Computed values

[r²SCAN] Al5P3AsSb (R3m): ρ_calc = 3.115 g cm⁻³, mean nearest-neighbour (NN) spacing = 2.413 Å, lattice parameter a = 3.996 Å, c lattice constant = 49.10 Å, ⟨d⟩ from the Al site to its 4 NNs = 2.452 Å
[r²SCAN] Pd2WTi3 (Cmmm, no. 65), at p = 4.5 GPa: V/N = 15.2 Å^3/atom
[PET-OMat-S (machine-learned potential)] InAuSe2 (R-3m, no. 166): elastic stiffness c44 = 4.70 GPa, νH = 0.399, polycrystalline longitudinal elastic wave velocity vl = 2.913 km/s, speed of sound (shear waves, polycrystal) = 1.195 km/s, θD^el = 130.9 K
[DFT-LDA] tin selenide (P3m1, no. 156), fixed GeSe cell: average DOS within approximately ±0.2 eV of the Fermi level = 0.152 states/eV per atom, mean magnitude of the group velocity on the Fermi surface = 5.877 10⁵ m/s
[SevenNet-l3i5 (machine-learned potential)] AlGaB2Sb4 (Amm2, no. 38): lowest Γ-point phonon frequency excluding acoustic modes (imaginary reported as negative) = 48.50 1/cm
[HSE] Hf2CN4 (P-3m1, no. 164), uniaxial strain ∥ [0001]: -2%: theoretical Eg (direct) = 3.714 eV, strain energy per atom = 4.624 meV per atom, axial stress under uniaxial loading (tensile positive) = -5.858 GPa
[HSE] HfTiMnAu (P4mm), on the lattice of HfTiMnNi: theoretical band gap Eg = 0.00 eV
[MACE-MPA-0 (machine-learned potential)] Fe5W3 (P4/mmm, no. 123): V/N = 13.0 Å^3/atom
[SevenNet-l3i5 (machine-learned potential)] L12 Ir3V, uniaxially strained by +3% along [001], zero transverse strain: strain energy per atom = 16.96 meV per atom, axial stress under uniaxial loading (tensile positive) = 12.35 GPa
[PET-OMat-S (machine-learned potential)] divanadium nitride (Pnnm, no. 58): V/N = 10.5 Å^3/atom
[GGA-PBEsol] AgZrCd (P6_3/mmc, no. 194): elastic stiffness c33 = 198.6 GPa, elastic stiffness c44 = 20.47 GPa, direction-averaged ωp = 4.315 eV, ab-plane unscreened plasma frequency = 2.344 eV, c-axis unscreened plasma energy = 6.698 eV, ρ × λ (directional average) = 15.35 10⁻¹⁶ Ω m²
[r2SCAN-L] Pd2B (Pnnm, no. 58), under biaxial strain of -2.4% in the (100) plane: average DOS within approximately ±0.2 eV of the Fermi level = 0.277 states/eV per atom, strain energy per atom = 7.515 meV per atom, mean biaxial stress (tension positive) = -3.808 GPa
[GGA-PBEsol] Ca4SeSF4 (C2/m, no. 12): formation energy from the elements = -3.18 eV/atom
[PET-OMat-S (machine-learned potential)] HgZn7S4Se4 (P3m1) (remark: without LO-TO splitting): maximum zone-center phonon frequency (no LO-TO splitting) = 315 1/cm
[MACE-MPA-0 (machine-learned potential)] Al2Pt2NiCa (Cmmm, no. 65): formation energy from the elements = -0.89 eV/atom
[GGA-PBEsol] PbGa2MgN4 (I-42m, no. 121), fixed MgGa2SnN4 cell: theoretical band gap Eg = 0.71 eV
[HSE03] MoTiS3Se (Cm, no. 8), fixed TiZrS3Se cell: net magnetic moment μ = 0.33 μB/atom
[DD-RSH-CAM] RbAgZnS2 (C2/c): theoretical band gap Eg = 2.85 eV; vs expt.: RbAgZnS2 (alloy, I4/mmm): band gap 2.05 eV (UV-vis diffuse reflectance)
[r2SCAN+SOC] MnB2 (P63/mmc): theoretical band gap Eg = 0.00 eV; vs expt.: MnB2 (P6/mmm): band gap 0 eV (a metal, no gap)
[MS-PBEl] AuNb2 (P4/nmm, no. 129): average DOS within approximately ±0.2 eV of the Fermi level = 0.821 states/eV per atom
[GGA-PBEsol] V3NbSe10 (P1, no. 1): V/N = 20.3 Å^3/atom
[r²SCAN] Sr3GeO5 (P-43m, no. 215): V/N = 16.7 Å^3/atom
[DFT-LDA] RuZrBr6 (P31m, no. 157) (remark: doubtful): harmonic mean of the directional hole effective masses = 6.054 m₀
[PET-OMat-S (machine-learned potential)] infinite-layer CuCaO2: V/N = 12.0 Å^3/atom